DFT results

Q: What does an optimally tuned hybrid with spin-orbit coupling give for tetragonal In$_{2}$SeS$_{2}$ (I4$_{1}$md, tetragonal)?
A: The computed band gap is 3.39 eV.

Experimentally, SrO (Fm-3m) has a band gap of 5.8 eV.
Q: What does DFT-HSE06 give for hexagonal strontium monoxide (SrO) (P6$_{3}$/mmc, hexagonal)?
A: The computed band gap is 4.95 eV.

Task: estimate the DFT-r2SCAN result for PdO2 (Pa-3).
Answer: computed band gap 0.00 eV

Q: What does DFT-HSE06 give for orthorhombic Au$_{2}$BrF (Cmm2, orthorhombic)?
A: The computed band gap is 1.49 eV.

Experiment gives KSnSb (P63mc) an optical gap of 0.54 eV (from a Tauc plot for an indirect gap, at an unstated temperature, by diffuse reflectance).
Task: estimate the G0W0 with spin-orbit coupling result for hexagonal KSnSb (P6$_{3}$mc, hexagonal).
Answer: computed band gap 0.85 eV

Task: estimate the GW (G₀W₀@r2SCAN) result for orthorhombic Ba$_{2}$HfWO$_{7}$ (Ama2, orthorhombic).
Answer: computed band gap 5.03 eV

Q: What does DFT-HSE06 give for NaCaP (P-62m)?
A: The computed band gap is 2.06 eV.

Q: What does DFT-HSE06 give for K2S2O6 (P321)?
A: The computed band gap is 7.03 eV.